Calculated properties

Calculations on rock-salt tantalum monocarbide (+0.8% (110) biaxial strain) with HSE03+SOC yield a cell volume per atom of 11.1 Å^3/atom. Experiment gives unstrained TaC (Fm-3m) a volume of 11.04 Å³/atom (diffraction). Calculations on La3Pt6CuAu2 [C2/m] with hybrid DFT (HSE06) yield a mean density of states in a window of roughly ±0.4 eV centred on E_F of 0.227 states/eV per atom and an energy relative to the composition-weighted average of LaPt₂Au and LaPt₂Cu in their P4/mmm forms of 2.842 meV per atom. Calculations on Heusler Co₂MnGa (+1.5% uniaxial strain parallel to [111]) with DFT (LDA) yield a mean density of states in a window of roughly ±0.2 eV centred on E_F of 0.530 states/eV per atom, a mean carrier speed at the Fermi energy of 1.814 10⁵ m/s, a spin polarization P close to the Fermi level of 84.29 %, a maximum local spin moment of 2.520 μ_B, a strain energy of 2.828 meV per atom and a tension-positive uniaxial stress of 5.647 GPa. In experiments on unstrained Co2MnGa (L21, Fm-3m), the ordered moment is 3 μB (for Mn). Calculations on tetragonal IrPt₄ [No. 87] (-2% uniaxial strain parallel to [110]) with DFT (r2SCAN) yield a mean density of states in a window of roughly ±0.2 eV centred on E_F of 1.438 states/eV per atom, a strain energy of 4.769 meV per atom and a tension-positive uniaxial stress of -5.224 GPa. With optB86b-vdW, we obtain for MnZnSe2 [P-4m2] (remark: not the ground state) a cell volume per atom of 22.9 Å^3/atom. With DFT (r2SCAN), we obtain for hexagonal Mg₂Mn₃O₈ [No. 186] an E_form of -2.35 eV atom⁻¹. Calculations on monoclinic CoPt₂Ni [No. 12] with DFT (r2SCAN) yield a net magnetic moment μ of 0.95 μB/atom. With DFT (r2SCAN), we obtain for Zr3SnO8 [P-43m] an E_form of -3.23 eV atom⁻¹. With OFR2, we obtain for MnCu2Ga [Fm-3m] a calculated band gap E_g of 0.00 eV. Calculations on Zr2TiCo6Sn3 [Immm] with rVV10 yield a net magnetic moment μ of 0.51 μB/atom. Calculations on orthorhombic TiAg [No. 51] with DFT-PBEsol yield a cell volume per atom of 16.3 Å^3/atom. Experimentally, TiAg (P4/mmm) has a volume of 17.17 Å³/atom (diffraction). Calculations on rhombohedral KZn₂BO₃Cl₂ [No. 155] with DFT-PBEsol yield a wavenumber of the lowest-lying optical phonon at the Brillouin zone centre (negative if imaginary) of 44.09 cm^-1. With GAM, we obtain for monoclinic Pd₂Te₂I₃Br [No. 6] (remark: doubtful: it includes the strain energy of another functional's geometry) an energy relative to the composition-weighted average of PdTeI₂ and PdTeBr₂ in their P21/m forms of 0.437 meV per atom. With DFT-PBEsol, we obtain for Ga2Al5Sb7 [R3m] an electron effective mass m* of 0.09 m_e. Calculations on VSi2 [Fddd] (-1.5% biaxial strain in the (100) plane, other dimensions held) with SevenNet-l3i5 (machine-learned potential) (remark: without LO-TO splitting) yield an ω_max(Γ) of 470 cm^-1. With SevenNet-l3i5+D3(BJ) (machine-learned potential), we obtain for orthorhombic CaZnO₂ [No. 63] a cell volume per atom of 12.5 Å^3/atom. With DFT (r2SCAN), we obtain for tetragonal In₄PAs₂Sb [No. 82] a ρ_calc of 5.392 g cm⁻³, a mean nearest-neighbour distance of 2.631 Å, a length of lattice vector a of 6.170 Å, a unit cell dimension c of 12.33 Å and an average of the 4 shortest interatomic distances from the In site of 2.673 Å. With DFT (r2SCAN), we obtain for tetragonal Pd₂PtSn [No. 123] (-3% (001) biaxial strain) a mean carrier speed at the Fermi energy of 2.640 10⁵ m/s, a strain energy of 25.63 meV per atom and an average in-plane stress (σ_xx + σ_yy)/2 (tensile > 0) of -8.892 GPa. With hybrid DFT (HSE06), we obtain for cubic NbCo₄Al [No. 216] (remark: without LO-TO splitting) an ω_max(Γ) of 398 cm^-1. With hybrid DFT (HSE06), we obtain for hexagonal Hf₂CrN [No. 194] (remark: not the ground state; doubtful) a cell volume per atom of 16.4 Å^3/atom. Calculations on monoclinic Zn₄S₂SeTe [No. 6] (+1.6% uniaxial strain parallel to [100]) with DFT (r2SCAN) yield a strain energy of 2.006 meV per atom and a tension-positive uniaxial stress of 1.788 GPa. Calculations on Al6WO12 [R-3] (at 4 GPa) with DFT (r2SCAN) yield a static dielectric constant of 19.2. With DFT (r2SCAN), we obtain for tetragonal LuFe₂Si₂ [No. 139] a cell volume per atom of 14.2 Å^3/atom. With r2SCANh, we obtain for trigonal HfTi₂O₆ [No. 162] a calculated band gap E_g of 4.00 eV. Calculations on tetragonal TiNbMoAl₅ [No. 123] with hybrid DFT (HSE06) yield a cell volume per atom of 15.7 Å^3/atom. With rVV10, we obtain for triclinic Na₂PtIBr₅ [No. 1] an E_form of -1.12 eV atom⁻¹. With DFT-PBEsol, we obtain for PtAg4Sn [C2/m] a compression modulus of 129 GPa. With r2SCAN+D4, we obtain for tetragonal LiZn₂GaS₄ [No. 121] (remark: without LO-TO splitting) an ω_max(Γ) of 409 cm^-1. With HSE06+D3(BJ), we obtain for triclinic CuC₂NH₂Br [No. 2] (-2.4% (010) biaxial strain) (remark: without LO-TO splitting) an ω_max(Γ) of 3227 cm^-1. With DFT (r2SCAN), we obtain for CaInN [P4/nmm] (on the lattice of SrInN) a mean density of states in a window of roughly ±0.2 eV centred on E_F of 0.138 states/eV per atom. Calculations on rhombohedral LiSc₂BiO₆ [No. 146] with DFT (r2SCAN) yield an E_form of -2.55 eV atom⁻¹. Calculations on RuIr3 [P-6m2] with HISS yield a calculated band gap E_g of 0.00 eV.